{"compound": "MnCo₃", "space_group": "P6₃/mmc, No. 194", "method": "HISS", "magnetic moment per atom [μB/atom]": 2.54, "measured": "Co0.75Mn0.25 (alloy, Fm-3m): saturation moment per atom 0.5 μB (magnetisation)"}